Calculated properties

| Compound | Symmetry | Case | Functional | Remark | Calculated band gap [eV] | experimental value |
|---|---|---|---|---|---|---|
| Ga2AlB2N5 | Imm2, no. 44 | (001) in-plane biaxial strain of -2.4% | LDA | - | 2.67 | - |
| ZrTiO4 | P2/c, no. 13 | +2.4% equibiaxial strain in (001), other strain components zero | PBE | - | 2.59 | unstrained ZrTiO4 (alloy, Pbcn): band gap 3.65 eV (diffuse reflectance at room temperature) |
| MgZnO2 | P3m1, no. 156 | ordered, space group P3m1, 17% unlike pairs | HSE06@PBE | - | 3.23 | Mg0.5Zn0.5O (alloy): band gap 4.5 eV (film) |
| Hf2GeSiO8 | I-4m2, no. 119 | - | r2SCAN | - | 5.35 | - |
| Cu2CdZrSe4 | I-42m, no. 121 | - | LAK | - | 1.14 | - |
| GeBiSbSe4 | R3m, no. 160 | - | HSE06 | doubtful: the step to a band edge, which was taken from another method's bands, may not hold here | 0.43 | - |
| Zr3NbC4 | Pm-3m, no. 221 | - | LAK | - | 0.00 | - |
| Co3Cu2 | P3m1, no. 156 | +2% equibiaxial strain in (0001), other strain components zero | PBEsol | - | 0.00 | - |
| TiPBr | P3m1, no. 156 | (0001) in-plane biaxial strain of -1.5% | HSE06 | - | 1.67 | - |
| Cs2HgO2 | I4/mmm, no. 139 | (001) in-plane biaxial strain of +1% | PBE0@PBE | - | 4.30 | - |
| BiSb3S6 | - | free-standing 2D crystal | PBE0@PBE | - | 2.07 | - |
| B2PN | - | free-standing 2D crystal, uniaxially strained by +1.6% along a shortest lattice vector | HSE06 | - | 2.89 | - |